[HISS] BiInSb2Te6 (space group Imm2) (remark: doubtful): D(E) averaged from about 0.2 eV below to about 0.2 eV above EF = 0.383 states/eV per atom
[DFT-PBEsol] Au2InZr (space group Pmmm): V/N = 19.3 Å³ per atom; vs experiment: Au2InZr (Fm-3m): volume 19.05 Å³/atom (diffraction)
[DD-RSH-CAM] ordered Zn0.2Cd0.8S0.4Se0.6 (space group Imm2): computed minimum direct band gap = 2.184 eV
[DFT-PBEsol] ordered Sn0.5Ge0.5O2 (space group Pmmm), uniaxially strained by +3% along [100] (remark: without LO-TO splitting): top zone-centre optical mode = 826 1/cm
[TASK] Ga2NP (space group R3m), -2% uniaxial strain along [1-100]: D(E) averaged from about 0.2 eV below to about 0.2 eV above EF = 0.041 states/eV per atom
[MACE-MPA-0 (machine-learned potential)] ClN2Sr2 (space group C2/c), -1% isotropic strain within the (001) plane: elastic strain energy = 1.202 meV atom⁻¹, ⟨σ∥⟩ (tension positive) = -0.946 GPa
[N12] AgAl3Ba2 (space group R-3m): E_f = -0.19 eV atom⁻¹
[PET-OMat-S (machine-learned potential)] IrSn2 (space group I4/mcm): V/N = 20.5 Å³ per atom; vs experiment: IrSn2 (Fm-3m): volume 21.22 Å³/atom (diffraction)
[DFT-PBEsol] Al4CO4 (aluminum tetraoxycarbide) (space group I-4): computed minimum direct band gap = 3.492 eV
[HSEsol] Al2NiSrZn (space group I4mm), in the SrPtZnAl2 lattice: frequency of the lowest Γ-point optical mode (negative values denote imaginary frequencies) = 106.7 1/cm
[HSEsol] Br4CsGeRb (space group I4mm), +2% isotropic strain within the (110) plane: computed bandgap = 1.68 eV
[DFT-PBEsol] cubic titanium disulfide: B0 = 53 GPa; vs experiment: TiS2 (P-3m1): bulk modulus 45.9 GPa (by x-ray diffraction under pressure)
[r2SCAN+rVV10] AuCa2Ni2 (space group Immm): V/N = 18.9 Å³ per atom
[PET-MAD-S 1.6 (machine-learned potential)] Ta2PtAl3 (space group R-3m) (remark: without LO-TO splitting): top zone-centre optical mode = 536 1/cm
[TM] C2N2Nb3Zr (space group Pmmm): D(E) averaged from about 0.2 eV below to about 0.2 eV above EF = 0.386 states/eV per atom
[MACE-MPA-0 (machine-learned potential)] Au2In2Sn (space group P-3m1): E_f = -0.17 eV atom⁻¹
[DFT-PBEsol] L21 Co2SiTi: V/N = 11.5 Å³ per atom
[mBEEF] ordered Ba0.5Sr0.5O2 (space group Pmmn), 2/2 superlattice: E_f = -2.15 eV atom⁻¹
[DFT-r2SCAN] Cr6S (space group P-31m) (remark: doubtful): frequency of the lowest Γ-point optical mode (negative values denote imaginary frequencies) = -53.68 1/cm
[DFT-r2SCAN] B1 magnesium selenide: aggregate shear-wave velocity VS = 3.342 km/s, Debye temperature from elastic wave velocities = 402.8 K
[r2SCAN+SOC] TaWRu4Ir2 (space group C2/m): E_f = -0.30 eV atom⁻¹
[DFT (LDA)] GaInLaY (space group F-43m): D(E) averaged from about 0.2 eV below to about 0.2 eV above EF = 0.492 states/eV per atom, ⟨vF⟩ = 4.008 10⁵ m/s
[PET-OMAD-S (machine-learned potential)] δ-Al3Pd2, under 1.5 GPa: frequency of the lowest Γ-point optical mode (negative values denote imaginary frequencies) = 149.1 1/cm
[DFT-HSE06] BaGeAs2O8 (space group C2/m), -1% biaxial strain in the (001) plane: frequency of the lowest Γ-point optical mode (negative values denote imaginary frequencies) = 58.87 1/cm
[optB88-vdW] AgIn3Ni2 (space group Cmmm): E_f = -0.09 eV atom⁻¹
[r2SCAN+D3(BJ)] Y2H2SeS3 (space group Pm), +1.5% uniaxial strain along [010], other dimensions held: computed minimum direct band gap = 2.753 eV
[SevenNet-0 (machine-learned potential)] Cs2H9Mg3Rb (space group R-3m), uniaxially strained by -1% along [11-20]: frequency of the lowest Γ-point optical mode (negative values denote imaginary frequencies) = 51.16 1/cm
[OFR2] BrOP (space group P4/nmm): hole conductivity effective mass (directional harmonic mean) = 0.572 m_e
[MACE-MPA-0 (machine-learned potential)] RbICl2 (space group P63/mmc): V/N = 48.6 Å³ per atom
[OFR2] Ge4PbSn (space group Imm2), under 3 GPa: D(E) averaged from about 0.2 eV below to about 0.2 eV above EF = 0.131 states/eV per atom
[PET-OMAD-S+D3(BJ) (machine-learned potential)] Al2BInN4 (space group P-42m), under 7.5 GPa: isotropic average of the lattice thermal conductivity tensor at 300 K = 65.69 W m-1 K-1, basal-plane (⊥ c) lattice thermal conductivity at T = 300 K = 68.55 W m-1 K-1, c-axis phonon thermal conductivity κph at T = 300 K = 59.98 W m-1 K-1, mean κ_lat of the monoisotopic crystal at T = 300 K = 66.44 W m-1 K-1
[vdW-DF2] AsBSi2 (space group I-42d): E_f = 0.00 eV atom⁻¹